First-principles data

tetragonal MnPSr (P4/nmm), external pressure of 1.5 GPa
functional: DFT-HSE06
remark: doubtful: the cell isn't fully relaxed
volume: 22.2 Å³/atom

tetragonal HgS4SnZn2 (I-42m)
functional: MACE-MPA-0 (machine-learned potential)
volume: 25.1 Å³/atom

GeHfO3 (P4mm)
functional: DFT-PBEsol
remark: doubtful: two programs disagree under PBEsol
volume: 13.4 Å³/atom

trigonal BaFe4O8Sr (P-31m)
functional: PET-OMat-S (machine-learned potential)
remark: not the ground state
volume: 15.6 Å³/atom
expt.: volume 14.83 Å³/atom (diffraction)

rhombohedral RhSe2Tl (R-3m)
functional: DFT-r2SCAN
volume: 22.9 Å³/atom

tetragonal S2Sm (P4/nmm)
functional: rVV10
volume: 21.5 Å³/atom

monoclinic O2V (P2_1/c)
functional: DFT-PBEsol
volume: 9.0 Å³/atom
expt.: volume 9.84 Å³/atom (diffraction)

tetragonal Cu2TiZn (P4/mmm)
functional: DFT-PBEsol
volume: 13.0 Å³/atom

rhombohedral GaInMgO4 (R3m)
functional: DFT-PBEsol
volume: 11.7 Å³/atom

PdTl2F5 (P4/mmm)
functional: DFT-r2SCAN
volume: 18.9 Å³/atom

tetragonal BaLa2MgS5 (I4/mcm), uniaxial [110] strain of -1%
functional: PET-OMAD-S (machine-learned potential)
volume: 24.0 Å³/atom

bcc Ar
functional: PET-MAD-S 1.6+D3(BJ) (machine-learned potential)
volume: 39.7 Å³/atom